First-principles data

[r2SCAN] Ba3Zn5In2O11 (space group F-43m): mean phonon frequency (Ba) = 96 cm-1, mean phonon frequency (Zn) = 193 cm-1, mean phonon frequency (In) = 173 cm-1, mean phonon frequency (O) = 391 cm-1
[r²SCAN+U] orthorhombic ErMnO3 (space group Pnma, #62), at 300 K: median free path (heat carriers) = 28 nm, median speed (heat carriers) = 2.7 km/s, median lifetime (heat carriers) = 9.9 ps
[r2SCAN] tetragonal Ba3In2O6 (space group I4/mmm, #139): computed band gap = 1.36 eV [expt.: band gap 2.8 eV (tetragonal, powder)]
[r2SCAN] orthorhombic TmPS (space group Pnma, #62): mean phonon frequency = 215 cm-1, Debye temperature of the mean phonon frequency = 412 K, widest phonon gap = 24 cm-1, zero point energy = 39.9 meV/atom, isochoric specific heat at 298 K = 0.291 J/(g K)
[r2SCAN] tetragonal MgZrPd2Bi2 (space group I-42d, #122): mean on site force constant (Mg) = 51 N/m, mean on site force constant (Zr) = 141 N/m, mean on site force constant (Pd) = 118 N/m, mean on site force constant (Bi) = 136 N/m
[r²SCAN+rVV10] tetragonal AuAl5Te8 (space group P-42m, #111), at 600 K: lattice thermal conductivity = 0.62 W/(m K), isotopically pure lattice thermal conductivity = 0.62 W/(m K), lattice thermal conductivity in 100 nm grains = 0.56 W/(m K), lattice thermal diffusivity = 0.47 mm²/s, isochoric heat capacity = 1.32 MJ/(m³ K), heat capacity weighted anharmonic linewidth percent of frequency = 7.0
[r2SCAN] hexagonal LaMg2Cu9 (space group P63/mmc, #194): highest phonon energy = 35 meV
[r2SCAN] triclinic Al11O15N (space group P1, #1) (remark: signs depend on the cell's orientation): piezoelectric stress coefficient (e21) = 0.14 C/m², piezoelectric stress coefficient (e22) = 0.10 C/m², piezoelectric stress coefficient (e23) = -0.07 C/m², piezoelectric stress coefficient (e24) = -0.03 C/m², piezoelectric stress coefficient (e25) = -0.01 C/m², piezoelectric stress coefficient (e26) = 0.01 C/m²
[r2SCAN] monoclinic Al(TeO3)F (space group P21/c, #14): rms displacement along one axis at 0 K (Al) = 0.044 Å, rms displacement along one axis at 0 K (Te) = 0.032 Å, rms displacement along one axis at 0 K (O) = 0.056 Å, rms displacement along one axis at 0 K (F) = 0.055 Å
[r²SCAN + spin-orbit coupling] cubic LuN (space group Fm-3m, #225), holes in the valence band (remark: The undoped crystal's own electrons and holes change the coefficient by 10 μV/K or more up to 10¹⁹ per cm³ at 300 K, up to 10²⁰ at 600 K and up to 10²⁰ at 900 K, and the second set's often at heavier doping and lower temperature too. Those values, of which some even have their sign reversed, hang on the gap, and on giving electrons and holes the same relaxation time. r2SCAN usually makes a gap too narrow): highest power factor over relaxation time (300 K) = 9.8 ×10¹⁰ W/(m K² s), highest power factor over relaxation time (600 K) = 27 ×10¹⁰ W/(m K² s), highest power factor over relaxation time (900 K) = 54 ×10¹⁰ W/(m K² s)
[r²SCAN+rVV10] MoO3-II (space group P21/m, #11): mean linear thermal expansion (100 K) = 10.9 ppm/K, mean linear thermal expansion (200 K) = 14.8 ppm/K, mean linear thermal expansion (300 K) = 16.1 ppm/K, mean linear thermal expansion (400 K) = 16.6 ppm/K
[r²SCAN+rVV10] tetragonal ordered AgIn0.5Ga0.5Se2 (space group I-4, #82), at 300 K: lattice thermal conductivity (a) = 0.56 W/(m K), lattice thermal conductivity (b) = 0.56 W/(m K), lattice thermal conductivity (c) = 0.48 W/(m K)
[r²SCAN+rVV10] ZrTe5 (space group Cmcm), at 600 K: lattice thermal conductivity within one 100 nm grain (a) = 1.6 W/(m K), lattice thermal conductivity within one 100 nm grain (b) = 0.24 W/(m K), lattice thermal conductivity within one 100 nm grain (c) = 0.81 W/(m K)
[r2SCAN] rhombohedral Sc7BCl12 (space group R3, #146), at 300 K: lattice thermal conductivity within one 100 nm grain (a) = 1.4 W/(m K), lattice thermal conductivity within one 100 nm grain (b) = 1.4 W/(m K), lattice thermal conductivity within one 100 nm grain (c) = 1.9 W/(m K)
[HSE06 + spin-orbit coupling] trigonal TiMo2Se4S2 (space group P3m1, #156): undoped Seebeck coefficient (a, 300 K) = -38 μV/K, undoped Seebeck coefficient (a, 600 K) = -4 μV/K, undoped Seebeck coefficient (a, 900 K) = 26 μV/K
[r2SCAN] monoclinic YScO2Se (space group P21/m, #11): highest polar longitudinal frequency = 619 cm-1
[HSE06] tetragonal Ag2BeSnS4 (space group I-4, #82): electronic permittivity = 6.07, refractive index = 2.46, birefringence = 0.036, reflectance below the gap = 0.179, electronic polarisability = 25.5 Å³ per formula unit
[r2SCAN] monoclinic In2Ti2O7 (space group C2/m, #12): rms displacement along one axis at 298 K (In) = 0.076 Å, rms displacement along one axis at 298 K (Ti) = 0.074 Å, rms displacement along one axis at 298 K (O) = 0.102 Å
[HSE06 + spin-orbit coupling] tetragonal AgCuIn2Se4 (space group I-4, #82), conduction electrons: Seebeck coefficient at 300 K (doping 1e+18 per cm³) = -191 μV/K, Seebeck coefficient at 300 K (doping 1e+19 per cm³) = -62 μV/K
[r2SCAN] RbGdW2O8 (space group C2/c): mean phonon frequency (Rb) = 98 cm-1, mean phonon frequency (Gd) = 131 cm-1, mean phonon frequency (W) = 202 cm-1, mean phonon frequency (O) = 462 cm-1
[r²SCAN+U+rVV10 and HSE06] hexagonal VWSe2S2 (space group P-6m2, #187): static dielectric constant = 13.2
[r2SCAN] tetragonal CaZr(AsO4)2 (space group I-4m2, #119): rms displacement along one axis at 298 K (Ca) = 0.070 Å, rms displacement along one axis at 298 K (Zr) = 0.063 Å, rms displacement along one axis at 298 K (As) = 0.062 Å, rms displacement along one axis at 298 K (O) = 0.090 Å
[r²SCAN+rVV10] Cu(IO3)(OH) (space group Pnma): energy above hull = 0.0 meV/atom, cohesive energy = 3.41 eV/atom, density = 5.13 g/cm³, formation energy with spin-orbit coupling = -0.638 eV/atom [expt.: density 4.888 g/cm³ (salesite, single crystal, calculated from X-ray cell)]
[r²SCAN + spin-orbit coupling] BaNb2O3(PO4)2 (space group R-3m), electrons: Seebeck coefficient at 600 K (doping 1e+18 per cm³) = -704 μV/K, Seebeck coefficient at 600 K (doping 1e+19 per cm³) = -506 μV/K, Seebeck coefficient at 600 K (doping 1e+20 per cm³) = -321 μV/K, Seebeck coefficient at 600 K (doping 1e+21 per cm³) = -183 μV/K